Computed values

We ran DD-r²SCANH on Ge2 Hf1 O8 Pb1 (space group P2/m) and found that its computed band gap Eg is 2.8 eV.

When BaPdH2 (space group R-3m) is calculated with r2SCAN (remark: without LO-TO splitting), the highest optical phonon frequency at Γ is 1841 cm-1.

When As1 Pd5 Zr1 (space group P4/mmm) is calculated with OFR2, the volume per atom is 16 Å^3/atom.

We ran PBEsol on Al6 Sr2 Zn1 (space group C2/m) and found that its volume per atom is 21 Å^3/atom.

When barium bismuth oxide (BaBiO₃) (space group R3) is calculated with PBEsol (remark: without LO-TO splitting), the highest optical phonon frequency at Γ is 536 cm-1. Experimentally, BaBiO3 (breathing-distorted perovskite, C2/m) has a highest zone-centre phonon of 565 cm⁻¹ (Raman scattering).

When Al1 P1 Si1 (space group R3m) ((112̄0) in-plane biaxial strain of +2.25%, no out-of-plane cell relaxation) is calculated with HSE06, the computed band gap Eg is 1.7 eV.

When copper diselenide (CuSe₂) (space group P6₃/mmc) is calculated with r2SCAN, the a-axis lattice constant is 3.838 Å, the unit-cell edge length c is 9.744 Å, the D_calc is 5.918 g/cm3 and the nearest-neighbor distance averaged over all atoms is 2.421 Å.

We ran HSE06 on Al2 Ba1 Si1 Sn1 (space group P3m1) (remark: without LO-TO splitting) and found that its highest optical phonon frequency at Γ is 317 cm-1.